Q: What does PET-OMat-S (machine-learned potential) give for InAg2Sb (space group P21/m) (remark: without LO-TO splitting)?
A: The highest zone-center phonon is 138 cm⁻¹.

Task: estimate the DFT-PBEsol result for TaW₂Ru (space group #225) (remark: without LO-TO splitting).
Answer: highest zone-center phonon 194 cm⁻¹

Task: estimate the DFT-r2SCAN result for yttrium phosphide (YP) (space group #225) (remark: without LO-TO splitting).
Answer: highest zone-center phonon 237 cm⁻¹

Q: What does PET-OMat-S (machine-learned potential) give for Sc6Te2S (space group C2/m) (remark: without LO-TO splitting)?
A: The highest zone-center phonon is 366 cm⁻¹.

Task: estimate the PET-MAD-S 1.6 (machine-learned potential) result for Y₆Bi₅S (space group #12) (remark: without LO-TO splitting).
Answer: highest zone-center phonon 190 cm⁻¹

Task: estimate the DFT (LDA) result for Au₅PbGe (space group #123) (remark: without LO-TO splitting).
Answer: highest zone-center phonon 190 cm⁻¹

Q: What does DFT-PBEsol give for Au₃Mg₄ (space group #139) (remark: without LO-TO splitting)?
A: The highest zone-center phonon is 317 cm⁻¹.

Task: estimate the MACE-MPA-0 (machine-learned potential) result for PdGa₄ (space group #68) (remark: without LO-TO splitting).
Answer: highest zone-center phonon 184 cm⁻¹

Q: What does rVV10 give for C₅₂H₆₂Si₂ (space group #2) (under an applied pressure of 3 GPa) (remark: doubtful: the cell isn't fully relaxed; without LO-TO splitting)?
A: The highest zone-center phonon is 3202 cm⁻¹.

Q: What does DFT-PBEsol give for HfZrIrCo (space group F-43m) (remark: not the ground state; without LO-TO splitting)?
A: The highest zone-center phonon is 199 cm⁻¹.

Q: What does PET-MAD-S 1.6 (machine-learned potential) give for Sc₂Ag₂Cu₂CdIn (space group #115) (remark: without LO-TO splitting)?
A: The highest zone-center phonon is 212 cm⁻¹.

Task: estimate the DFT-PBEsol result for Mn₅CoIn₆ (space group #71) (remark: without LO-TO splitting).
Answer: highest zone-center phonon 262 cm⁻¹

Q: What does PET-MAD-S 1.6 (machine-learned potential) give for Sc2AuTl (space group P4/mmm) (remark: without LO-TO splitting)?
A: The highest zone-center phonon is 212 cm⁻¹.

Q: What does rVV10 give for C₅H₈N₄O₄ (space group #9) (under an applied pressure of 6 GPa) (remark: without LO-TO splitting)?
A: The highest zone-center phonon is 3446 cm⁻¹.

Q: What does SevenNet-0 (machine-learned potential) give for Li5MnPt6 (space group Immm) (remark: not the ground state; without LO-TO splitting)?
A: The highest zone-center phonon is 423 cm⁻¹.

As measured, unstrained Sr2TiO4 (I4/mmm) has a highest zone-centre phonon of 578 cm⁻¹ (powder, Raman).
Task: estimate the DFT-PBEsol result for Ruddlesden-Popper strontium orthotitanate ((001) in-plane biaxial strain of +1.5%, no out-of-plane cell relaxation) (remark: without LO-TO splitting).
Answer: highest zone-center phonon 554 cm⁻¹

Q: What does DFT-HSE06 give for Al8Sn (space group I4/mmm) (remark: without LO-TO splitting)?
A: The highest zone-center phonon is 279 cm⁻¹.

Task: estimate the MACE-MPA-0 (machine-learned potential) result for Nb₂Ir₂GaBi (space group #122) (remark: without LO-TO splitting).
Answer: highest zone-center phonon 199 cm⁻¹

Task: estimate the DFT-PBEsol result for LiInGeS₄ (space group #82) (remark: without LO-TO splitting).
Answer: highest zone-center phonon 388 cm⁻¹

Q: What does DFT-r2SCAN give for Ag₅Ge (space group #155) (remark: without LO-TO splitting)?
A: The highest zone-center phonon is 164 cm⁻¹.

Task: estimate the DFT-PBEsol result for CaCdC₂O₆ (space group #148) (remark: without LO-TO splitting).
Answer: highest zone-center phonon 1406 cm⁻¹

Q: What does SevenNet-0 (machine-learned potential) give for RbHgCO3F (space group P-6m2) (remark: without LO-TO splitting)?
A: The highest zone-center phonon is 1388 cm⁻¹.

Q: What does PET-OMat-S (machine-learned potential) give for CuNi₂Sn (space group #123) (remark: without LO-TO splitting)?
A: The highest zone-center phonon is 234 cm⁻¹.

Q: What does MACE-MPA-0 (machine-learned potential) give for Hf₂IrSi₂ (space group #12) (remark: without LO-TO splitting)?
A: The highest zone-center phonon is 446 cm⁻¹.